PBEsol run on PtNiSi (Pm) finished: theoretical E_gap = 0.00 eV; vs lab value: PtNiSi (P-62m): band gap 0 eV (metallic, no gap)
HSE06 run on GeSb2Te4, 2D sheet (remark: doubtful: the step to a band edge, which was taken from another method's bands, may not hold here) finished: theoretical E_gap = 0.63 eV
SCAN run on HfTiCr2N4 (P2/m), at the lattice parameters of HfTiV2N4 (remark: doubtful) finished: theoretical E_gap = 0.00 eV
PBEsol run on Mg4Bi2O9 (P-3c1) finished: theoretical E_gap = 1.10 eV
PBEsol run on MoVSe4, 2D sheet, at the lattice parameters of MoVS4 finished: theoretical E_gap = 0.00 eV
PBE0 run on Ge3Si5 (P3m1), shear strain of +5.4% between the [1-100] and [11-20] directions (remark: doubtful: the step to a band edge, which was taken from another method's bands, may not hold here) finished: theoretical E_gap = 0.88 eV
LDA run on TaCu2Al (P4mm) finished: theoretical E_gap = 0.00 eV
HSEsol run on HfSnSe2Te2, sheet finished: theoretical E_gap = 0.00 eV
GW (G0W0 from LDA) run on LiCaBr3 (Pm-3m) finished: theoretical E_gap = 4.95 eV
WC run on AgCuSn (I4mm), at p = 16 GPa finished: theoretical E_gap = 0.00 eV
HSE06@PBE run on Mg5ZnSe6 (Cmmm) finished: theoretical E_gap = 1.38 eV
PBEsol run on FeAl (Pm-3m), +1.6% equibiaxial strain in (001), other strain components zero finished: theoretical E_gap = 0.00 eV; vs lab value: unstrained FeAl (Pm-3m): band gap 0 eV (metallic, no gap)